First-principles data

[HSE] La6AsP3Se2 (C2), +0.8% biaxial strain in the (100) plane: volume = 28.3 Å³/atom
[r²SCAN] PdTe3Se2 (No. 10): volume = 27.5 Å³/atom
[SCAN] Ba4H4At3I (I4mm): volume = 30.2 Å³/atom
[GGA-PBEsol] ZnHg3Te4 (R3m): volume = 32.8 Å³/atom
[revM06] TaCs3S2Po2 (No. 42): volume = 44.6 Å³/atom
[rVV10] Ti2S3Se (Pm): volume = 20.4 Å³/atom
[rVV10] CoPb2I6 (C2/m): volume = 39.4 Å³/atom
[r²SCAN] Sn3SiGe (No. 160): volume = 29.4 Å³/atom
[MACE-MPA-0+D3(BJ) (machine-learned potential)] CuCrO2 (Cmcm), at 3 GPa (remark: doubtful: it relaxed to a cell whose proportions differ from the given one's by over 8%): volume = 11.0 Å³/atom; vs experiment: CuCrO2 (R-3m) at ambient pressure: volume 10.91 Å³/atom (diffraction)
[GGA-PBEsol] Ag2BiSbSe4 (P2/m): volume = 23.3 Å³/atom
[rVV10] Hf3ZrSe5Te3 (P3m1): volume = 27.8 Å³/atom
[rMS-RPBEl] eta-Ti3N2 (R-3m), at 4.5 GPa: volume = 11.1 Å³/atom
[GGA-PBEsol] VTi (No. 11): volume = 14.7 Å³/atom
[LDA] AlTi2N (No. 194): volume = 12.6 Å³/atom
[MACE-MPA-0+D3(BJ) (machine-learned potential)] La2SeSO6Cl2 (No. 6): volume = 23.0 Å³/atom
[PET-OMAD-S (machine-learned potential)] AuZr7 (No. 123) (remark: doubtful: it relaxed to a cell whose proportions differ from the given one's by over 8%): volume = 21.1 Å³/atom